When MoFeNi2P2 [Amm2] (+1% biaxial strain in the (001) plane) is calculated with GGA-PBEsol, the length of lattice vector a is 7.311 angstrom, the lattice parameter b is 10.01 angstrom, the c lattice constant is 5.662 angstrom, the mass per unit volume is 7.963 g cm⁻³, the average nearest-neighbor distance is 2.245 angstrom and the distance from iron to the closest atom in its first coordination shell is 2.257 angstrom.

When ordered Ta1.5Nb1.5Ga2 [Amm2] is calculated with r²SCAN, the length of lattice vector a is 3.500 angstrom, the lattice parameter b is 9.738 angstrom, the c lattice constant is 9.733 angstrom, the mass per unit volume is 11.02 g cm⁻³ and the average nearest-neighbor distance is 2.567 angstrom.

We ran GGA-PBE on Li2TaNbO6 [Pmm2] and found that its length of lattice vector a is 3.941 angstrom, its lattice parameter b is 7.883 angstrom, its c lattice constant is 4.102 angstrom, its mass per unit volume is 4.999 g cm⁻³, its average nearest-neighbor distance is 1.939 angstrom and its distance from niobium to the closest atom in its first coordination shell is 1.790 angstrom.

When LuCo4Sn2 [P42/mnm] is calculated with GGA-PBE, the length of lattice vector a is 7.342 angstrom and the c lattice constant is 4.222 angstrom.

When Pb3Ti2SnO9 [P4mm] is calculated with GGA-PBEsol, the length of lattice vector a is 3.943 angstrom, the c lattice constant is 12.44 angstrom, the mass per unit volume is 8.419 g cm⁻³ and the average nearest-neighbor distance is 2.049 angstrom.

When Rb2GeSe3 [C2/m] (-2.4% uniaxial deformation along [001]) is calculated with GGA-PBEsol, the length of lattice vector a is 13.77 angstrom, the lattice parameter b is 7.087 angstrom, the c lattice constant is 9.746 angstrom, the mass per unit volume is 4.006 g cm⁻³, the average nearest-neighbor distance is 2.684 angstrom and the distance from selenium to the closest atom in its first coordination shell is 2.308 angstrom. Experimentally, Rb2GeSe3 (C2/m) has a = 13.885, b = 7.133, c = 9.984 Å (X-ray diffraction, on the paper's own axes).

When MoP2 [C2/m] ((001)-plane biaxial strain: +3%) is calculated with GGA-PBE, the length of lattice vector a is 8.773 angstrom, the lattice parameter b is 3.262 angstrom, the c lattice constant is 7.436 angstrom, the mass per unit volume is 5.694 g cm⁻³, the average nearest-neighbor distance is 2.435 angstrom and the distance from phosphorus to the closest atom in its first coordination shell is 2.257 angstrom. Measurements on MoP2 (C2/m) find c = 7.472 Å (X-ray diffraction, on the paper's own axes).

When Ti4VN5 [R-3m] is calculated with r²SCAN, the length of lattice vector a is 2.981 angstrom, the c lattice constant is 36.42 angstrom, the mass per unit volume is 5.552 g cm⁻³, the average nearest-neighbor distance is 2.101 angstrom, the distance from nitrogen to the closest atom in its first coordination shell is 2.086 angstrom and the d_max from N to its first coordination shell is 2.124 angstrom.